Calculations on orthorhombic Li2SnTeO6 (Pnn2, no. 34) with DD-RSH-CAM with spin-orbit coupling yield a calculated E_gap of 6.40 eV. As measured, it has a band gap of 4.0 eV.

With DFT-r2SCAN, we obtain for monoclinic Sc3SiTe2 (C2/m, no. 12) a calculated E_gap of 0.00 eV.

With DD-r2SCANH, we obtain for cubic Sr2HoTaO6 (Fm-3m, no. 225) (remark: 4f levels left out) a calculated E_gap of 6.14 eV.

With DFT-HSE06, we obtain for IrSb2 (P21/c) a calculated E_gap of 0.77 eV. Experiment gives it a band gap of 0.98 eV (polycrystal, from high-temperature transport measurements).

Calculations on Ag2CO3 (P21/m) with DD-r2SCANH with spin-orbit coupling yield a calculated E_gap of 2.75 eV. In the lab, it shows a band gap of 2.5 eV (monoclinic).

Calculations on triclinic Ag2CuSbO4 (P1, no. 1) with DFT-HSE06 yield a calculated E_gap of 0.50 eV.

Calculations on tetragonal BaSe3 (barium triselenide) (P-421m, no. 113) with G0W0 with spin-orbit coupling yield a calculated E_gap of 2.22 eV. When BaSe3 (P-421m) is measured, the band gap is 1.6 eV (powder, optical absorption edge).

Calculations on orthorhombic Ti5Mo3 (Pmm2, no. 25) with DFT-r2SCAN yield a calculated E_gap of 0.00 eV. When Ti0.625Mo0.375 (alloy, bcc, Im-3m) is measured, the band gap is 0 eV (a metal, no gap).

Calculations on monoclinic Zn2Ge2AsP3 (C2, no. 5) with G0W0 with spin-orbit coupling yield a calculated E_gap of 1.86 eV.

With DFT-PBEsol, we obtain for Ta2Cu (I4/mcm) a calculated E_gap of 0.00 eV.

With DFT-HSE06, we obtain for rock salt scandium phosphide (Fm-3m, no. 225) a calculated E_gap of 0.00 eV. Experimentally, ScP (Fm-3m) has a band gap of 1.1 eV (p to d gap).

With DFT-r2SCAN, we obtain for orthorhombic Ti3Mn (Immm, no. 71) a calculated E_gap of 0.00 eV.